Calculated properties

compound, space group, case, method, remark, result, expt.
Ga2BP3, P3m1, -1.5% biaxial strain in the (0001) plane, PET-OMat-S (machine-learned potential), -, mean atomic volume 17.3 Å3/atom, -
InPd3, Immm, -, r2SCAN, -, mean atomic volume 16.0 Å3/atom, -
Cu3Au3TiZr2Hf3, Cmm2, -, SevenNet-0 (machine-learned potential), -, isotropic aggregate V_S 1.292 km s⁻¹; Debye temperature Θ_D from the average sound velocity 167.2 K, -
ZnHOF, R3m, input structure in space group R3m, DD-r2SCANH, -, theoretical electronic band gap 7.61 eV, "ZnHOF (Pna21): optical gap = 3.6 eV (298 K, direct transition assumed, UV-Vis Tauc plot)"
SnInCu6, Fm-3m, -, MS2, -, E_form 0.00 eV/atom, -
ZnFe3, R-3m, -, r2SCAN+rVV10, -, total magnetic moment per atom 1.93 μB/atom, -
ScAlN2, P4/mmm, "+2.4% biaxial strain in the (001) plane, other dimensions held", PBEsol, -, E_strain 17.68 meV atom⁻¹; direction-averaged in-plane stress σ_ip (positive for tension) 11.35 GPa, -
NbTiPb2O6, P4/mmm, "biaxial ε_∥ = +2%, (001) plane", r2SCAN, -, electronic density of states near the Fermi level (within about 0.2 eV) 0.259 states/eV per atom; E_strain 11.13 meV atom⁻¹; direction-averaged in-plane stress σ_ip (positive for tension) 6.686 GPa, -
ZnBe3Se4, P-43m, "biaxial ε_∥ = +1%, (110) plane", PBEsol, -, E_strain 1.621 meV atom⁻¹; direction-averaged in-plane stress σ_ip (positive for tension) 1.568 GPa, -
BiSb3S4Te2, Pm, -, HSE06+D3(BJ), -, Voigt–Reuss–Hill shear modulus 21.94 GPa; Young's modulus (Voigt–Reuss–Hill average) 54.66 GPa; maximum zone-centre phonon frequency ω_max of the modelled cell 291.5 1/cm; Poisson's ratio ν_H in the Hill approximation 0.245, -
Pt4Ir, I4/m, uniaxial strain ∥ [110]: -2%, PBEsol, -, electronic density of states near the Fermi level (within about 0.2 eV) 1.511 states/eV per atom; E_strain 5.264 meV atom⁻¹; uniaxial stress σ (positive in tension) -5.711 GPa, -
Ni2Nb, Cmcm, "(001) biaxial strain, ε_∥ = +1.6%, ε_⊥ = 0", rMGGAC, -, theoretical electronic band gap 0.00 eV, -
LaRbO2, P63/mmc, -, r2SCAN, -, mean atomic volume 19.8 Å3/atom, LaRbO2 (R-3m): volume = 19.82 Å³/atom (diffraction)
Ni3Ba, R-3m, uniaxial strain ∥ [0001]: -1%, HSE06, -, theoretical electronic band gap 0.00 eV, -
NbYO4, P2/c, "+2.4% [100] uniaxial strain, lateral dimensions fixed", HSE06, -, wavenumber of the lowest-lying optical phonon at the Brillouin zone centre (negative if imaginary) 131.3 1/cm, -
NbHfAlO6, P-31c, -, PBEsol, without LO-TO splitting, highest optical phonon frequency at Γ 727 1/cm, -
AlFe3V2, P4/mmm, -, PBEsol, -, mean atomic volume 11.3 Å3/atom, -
B2 MnNi, Pm-3m, -, WC, -, theoretical electronic band gap 0.00 eV, "MnNi (L1_0, P4/mmm): band gap = 0 eV (a metal, no gap)"
luzonite-type In0.25Ga0.75N, -, uniaxial strain ∥ [110]: +2%, LDA, -, E_strain 3.409 meV atom⁻¹; uniaxial stress σ (positive in tension) 4.618 GPa, -
kesterite SnZnCu2Se4, -, "biaxial ε_∥ = +1%, (100) plane", PBEsol, -, mean atomic volume 22.8 Å3/atom, unstrained SnZnCu2Se4 (I-42m): volume = 22.93 Å³/atom (diffraction)
HgCd2S2Te, Imm2, "biaxial ε_∥ = +3%, (010) plane", r2SCAN, -, mean atomic volume 29.4 Å3/atom, -
Ba2In2O5, Ima2, -1.2% uniaxial strain along [100], PBEsol, doubtful, static k value 15.2, -
AuNb2, I4/mcm, -, PBEsol, -, theoretical electronic band gap 0.00 eV, -
B3As2Sb, I-4m2, pressure: 5 GPa, PBEsol, without LO-TO splitting, highest optical phonon frequency at Γ 715 1/cm, -